When monoclinic ordered In0.5Ga1.5O3 in Cm, monoclinic is calculated with HSE06@PBE, the theoretical bandgap energy is 3.21 eV. Experiment gives In0.5Ga1.5O3 (alloy) a band gap of 4.55 eV (PLD film).
We ran PBE+D3(BJ) on wurtzite InP in P63mc, hexagonal and found that its lowest Γ-point phonon frequency excluding acoustic modes (imaginary reported as negative) is 47.79 cm^-1.
When monoclinic Rb3TaNb2O9 in Cm, monoclinic (in the K3TaNb2O9 lattice) is calculated with HSE06@PBE, the theoretical bandgap energy is 3.83 eV.
We ran LDA on MnP-type NiSi in Pnma, orthorhombic ((010) plane strained biaxially by -1%) and found that its atomic volume is 11.4 Å³ per atom. Experiment gives unstrained NiSi (Pnma) a volume of 12.09 Å³/atom (diffraction).
We ran PBEsol on rhombohedral NiAl in R-3m, rhombohedral (in the PtAl lattice) and found that its total magnetic moment per atom is 0.00 μB/atom.
We ran rev-vdW-DF2 on tetragonal WNiAl3 in I4mm, tetragonal (at a pressure of 5 GPa) and found that its atomic volume is 13.6 Å³ per atom.
We ran r2SCAN on hexagonal AlCo6P4 in P-6m2, hexagonal and found that its near-Fermi-level density of states (DOS, window half-width ≈ 0.4 eV) is 0.580 states/eV per atom.
We ran rigid-ion Morse (force field) on tetragonal MnO in I-4m2, tetragonal ((001) plane strained biaxially by -0.75%) and found that its average in-plane stress (tensile positive) is 0.216 GPa.
We ran SevenNet-0 (machine-learned potential) on cubic AuIn2 in Fm-3m, cubic and found that its atomic volume is 25.0 Å³ per atom. Measurements on it find a volume of 22.91 Å³/atom (diffraction).
We ran PBE on orthorhombic ScPb2NbO6 in Amm2, orthorhombic ((100)-plane biaxial strain: -4.5%, cell clamped out of plane) and found that its total energy per atom referenced to zero strain is 44.21 meV/atom and its average in-plane stress (tensile positive) is -12.49 GPa.
We ran PBE+D3(BJ) on trigonal ordered GaSe0.5S0.5 in P3m1, trigonal and found that its hole effective mass mh* harmonically averaged over directions is 0.312 m_e.
When orthorhombic V2H in C222, orthorhombic is calculated with PBE, the theoretical bandgap energy is 0.00 eV. As measured, VH0.5 (alloy) has a band gap of 0 eV (a metal, no gap).
We ran PBEsol on monoclinic NbVO5 in Cm, monoclinic and found that its CBM effective mass is 1.22 m_e.
When tetragonal ZrO2 (at a pressure of 5 GPa) is calculated with PBEsol (remark: doubtful), the hole effective mass mh* harmonically averaged over directions is 1.150 m_e.
When In2Ga3P4As in Imm2 is calculated with PBE, the atomic volume is 23.6 Å³ per atom.
When trigonal Eu3In4Si6 in P-3m1, trigonal is calculated with PBE+U, the highest spin magnetic moment among all atomic sites is 6.720 Bohr magnetons.
We ran PBEsol on LaFeO3 in R-3c (spins ferromagnetic) and found that its total magnetic moment per atom is 0.59 μB/atom. Measurements on LaFeO3 (orthorhombic perovskite, Pnma) find a saturation moment per atom of 0.0088 μB (single crystal, in a saturating field, weak ferromagnetic moment of canted antiferromagnet, bulk).
We ran PBE on orthorhombic CoPtPdNi in Pmmm, orthorhombic and found that its total magnetic moment per atom is 0.85 μB/atom.
When C54 TiSi2 ((010) plane strained biaxially by +3%) is calculated with optB86b-vdW, the near-Fermi-level density of states (DOS, window half-width ≈ 0.2 eV) is 0.401 states/eV per atom.
We ran MACE-MPA-0+D3(BJ) (machine-learned potential) on monoclinic ZnSnO3 in P2/c, monoclinic ((001) plane strained biaxially by -1%) and found that its total energy per atom referenced to zero strain is 1.672 meV/atom and its average in-plane stress (tensile positive) is -2.390 GPa.
When tetragonal Rb2HgF4 in I4/mmm, tetragonal is calculated with PBEsol, the CBM effective mass is 0.62 m_e.
We ran PBE on trigonal ScBN2 in P3m1, trigonal (remark: without LO-TO splitting) and found that its maximum zone-center phonon frequency (no LO-TO splitting) is 1062 cm^-1.
We ran MACE-MPA-0 (machine-learned potential) on monoclinic ordered ZrGe0.5Si0.5O4 in Pm, monoclinic and found that its atomic volume is 11.0 Å³ per atom.
We ran PET-OMat-S (machine-learned potential) on CdHg3SeTe3 in P4/mmm and found that its lowest Γ-point phonon frequency excluding acoustic modes (imaginary reported as negative) is -35.57 cm^-1.